formula, symmetry, system, method, remark, result, observed
monoclinic C8H8Br4, No. 14, 2 GPa, rVV10, -, computed min. direct gap 2.997 eV, -
tetragonal Na2CsPO4, No. 121, in the unit cell of CsNa2VO4, r²SCAN, -, computed min. direct gap 4.375 eV, -
monoclinic Y4N2STe2, No. 12, "+1.6% strain along [001], no Poisson relaxation", HSE06, -, computed min. direct gap 1.768 eV; E_strain 1.408 meV/atom; uniaxial stress σ (positive in tension) 1.260 GPa, -
rhombohedral CuLi4Br5, No. 160, "+2% strain along [11-20], no Poisson relaxation", HSE06, -, computed min. direct gap 3.311 eV; E_strain 1.104 meV/atom; uniaxial stress σ (positive in tension) 0.767 GPa, -
triclinic C7H5Br2NO2, No. 2, -, MN12-SX, -, computed min. direct gap 3.826 eV, -
LiNbO3-type MgTiO3, R3c, "+2% biaxial strain in the (0001) plane, other dimensions held", HSE06, -, computed min. direct gap 5.321 eV; directional harmonic mean hole mass ⟨1/m_h*⟩⁻¹ 2.195 m₀; E_strain 11.29 meV/atom; mean in-plane normal stress in the tension-positive convention 8.529 GPa, unstrained MgTiO3 (R-3): band gap 3.7 eV (298 K)
SrGeP2O8, C2/m, -2.4% biaxial strain in the (001) plane, DD-r2SCANH, -, computed min. direct gap 8.953 eV; median photon energy hν for optical transitions 17.08 eV, -
MgCd2Zn3S6, P3m1, "+2% biaxial strain in the (11-20) plane, other dimensions held", SCAN0, -, computed min. direct gap 3.294 eV, -
hexagonal LiScO2, No. 194, -, GGA-PBEsol, -, computed min. direct gap 3.787 eV, -
trigonal ZnS, No. 156, -, HSE06, -, computed min. direct gap 3.414 eV, "ZnS (sphalerite, F-43m): band gap 3.6 eV"
cubic YCsRb2F6, No. 225, -, r²SCAN, -, computed min. direct gap 6.170 eV, -
AgH4WNTe4, I-4, -, HSE06+D3, -, computed min. direct gap 1.347 eV, -
monoclinic K4RbCsBr6, No. 12, -, HSE12, -, computed min. direct gap 5.798 eV, -
monoclinic Ge3STe2, No. 8, -, N12, -, computed min. direct gap 0.722 eV, -
Sc2In3AlN6, P3m1, "+3.6% biaxial strain in the (0001) plane, other dimensions held", r²SCAN, -, computed min. direct gap 1.559 eV, -
rhombohedral B4P3As, No. 160, -, TASK, -, computed min. direct gap 3.118 eV, -
monoclinic Zn2Hg4SnCdTe8, No. 8, -, HSE06, -, computed min. direct gap 0.677 eV, -
MgZn4O5, Immm, +1% biaxial strain in the (001) plane, HSE06, -, computed min. direct gap 3.002 eV, "Zn0.8Mg0.2O (alloy, Fm-3m): smallest direct gap 4.73 eV (film, abstract says band gap)"
monoclinic BiAs7Te12, No. 6, -, HSE06+D3(BJ), doubtful, computed min. direct gap 0.744 eV, -
trigonal GeAs4S7, No. 164, -, WC, -, computed min. direct gap 0.646 eV, -
rhombohedral ordered Ca0.5Sr0.5S0.5Te0.5, No. 160, -, r2SCAN+rVV10, -, computed min. direct gap 2.623 eV, -
monoclinic Ba2SbAsO6, No. 8, -, HSE06, -, computed min. direct gap 1.773 eV; median photon energy hν for optical transitions 7.994 eV, -
tetragonal NbLi3O8, No. 121, -, LDA, -, computed min. direct gap 2.515 eV, -
hexagonal ZrSiC2, No. 186, -, GW (G0W0@PBEsol), -, computed min. direct gap 1.208 eV, -